DFT results

At the RPBE level, monoclinic ordered Cs0.75Rb1.25O in Cm (Cm configuration, 42% heteroatomic pairs) shows a heat of formation of -1.03 eV atom⁻¹. According to r²SCAN, HfTaGeO6 in Imm2 (at 5 GPa) has a DOS within ~0.2 eV of E_F of 0.092 states/eV per atom. According to rigid-ion Morse (force field), tetragonal Ba2SnZrO6 in P4/mmm (remark: without LO-TO splitting) has a maximum zone-center phonon frequency (no LO-TO splitting) of 839 cm^-1. At the LAK level, monoclinic WSiC2 in Cm shows a calculated VBM–CBM gap of 0.00 eV. At the LDA level, MgSiN2 in R3m (+3% biaxial strain in the (0001) plane) shows a V/N of 11.1 Å3/atom. At the PBEsol level, trigonal Hf2VN3 in P-3m1 ((11-20) biaxial strain, ε = +1.2%) shows a calculated VBM–CBM gap of 0.00 eV. At the SCAN level, zinc-blende GaAs shows a m_e* of 0.04 m_0. Measurements on it find an electron mass of 0.067 m_e (zinc blende, 0 K). At the SCAN level, orthorhombic Ca2GeO4 in Pbam shows a directionally averaged hole effective mass (harmonic mean) of 1.950 m_0. At the PBEsol+D3(BJ) level, ε-InSe shows a calculated VBM–CBM gap of 0.35 eV. In experiments on it, the band gap is 1.31 eV (4 K, near-band-edge photoluminescence peak). At the PBEsol level, RuNbO4 in Cmmm (+1% biaxial strain in the (001) plane) shows a unit cell dimension a of 6.562 Å, a lattice parameter b of 6.665 Å, a c-axis length of 3.046 Å, a calculated density of 6.432 g/cm^3, an average nearest-neighbor distance ⟨d_NN⟩ of 1.998 Å and a shortest Nb nearest-neighbour distance of 1.990 Å. According to r²SCAN, orthorhombic Si2GeO6 in C222 ((001) biaxial strain, ε = -2%) has a m_e* of 0.54 m_0. According to PBEsol, orthorhombic LuZrNO2 in Pmma has a directionally averaged hole effective mass (harmonic mean) of 0.508 m_0. At the PBE level, rhombohedral Cd5SSe2Te2 in R3m ((0001) biaxial strain, ε = -1.5%) shows a V/N of 31.0 Å3/atom. At the r²SCAN level, Mo4AlC3 in P63/mmc (+3% uniaxial strain along [11-20]) shows a c-axis length of 23.15 Å, a calculated density of 7.566 g/cm^3, an average nearest-neighbor distance ⟨d_NN⟩ of 2.195 Å, a shortest C nearest-neighbour distance of 2.043 Å, a longest C–neighbour distance in the first coordination sphere of 2.255 Å and an average transverse strain of -0.887 %. According to PBE+D3(BJ), trigonal Au3Ag4In5 in P3m1 ((0001) biaxial strain, ε = -0.5%) has a unit cell dimension a of 3.071 Å, a c-axis length of 29.62 Å, a calculated density of 10.96 g/cm^3, an average nearest-neighbor distance ⟨d_NN⟩ of 2.928 Å, a shortest Ag nearest-neighbour distance of 2.834 Å and a longest Ag–neighbour distance in the first coordination sphere of 3.071 Å. At the PBEsol level, rhombohedral Fe2Co4InAl in R-3m ((0001) biaxial strain, ε = +3.6%) shows a magnetic moment of 1.26 Bohr magnetons per atom. According to PBE, cubic LiPb in Fd-3m (using the LiIn cell parameters) has a DOS within ~0.2 eV of E_F of 0.347 states/eV per atom and a mean Fermi speed of 7.135 10⁵ m/s. According to TPSS, orthorhombic HfTaTi2O8 in Cmmm (remark: doubtful: it includes the strain energy of another functional's geometry) has a heat of formation of -3.08 eV atom⁻¹. At the HSE06@PBE level, a two-dimensional crystal of W3S4Se2 (biaxial in-plane strain ε = -1.2%) (remark: doubtful) shows an ionization energy of 5.40 eV. According to LAK, cubic Ba2TlReO6 in Fm-3m (remark: doubtful: it includes the strain energy of another functional's geometry) has a heat of formation of -2.19 eV atom⁻¹. According to PBE, tetragonal Sr2HfSnO6 in P4/mmm has a V/N of 14.1 Å3/atom. At the PBEsol level, tetragonal Ga2AlP3 in I-4m2 (using the Ga2AlAs3 cell parameters) shows a second-order elastic constant C33 of 93.46 GPa, a second-order elastic constant C44 of 53.75 GPa, a Poisson's ratio from the Hill-averaged bulk and shear moduli of 0.143, a longitudinal sound velocity v_l (polycrystalline) of 5.855 km/s, a polycrystalline transverse sound velocity of 3.780 km/s and a Θ_D (elastic) of 435.6 K. At the PBEsol level, bct Si in I4/mmm (remark: without LO-TO splitting) shows a maximum zone-center phonon frequency (no LO-TO splitting) of 533 cm^-1. Experimentally, Si (diamond, Fd-3m) has a highest zone-centre phonon of 520.2 cm⁻¹ (single crystal, 298 K, Raman scattering). According to SevenNet-0 (machine-learned potential), monoclinic Sc2InN3 in C2/m ((001) biaxial strain, ε = -1.6%) has a V/N of 11.7 Å3/atom.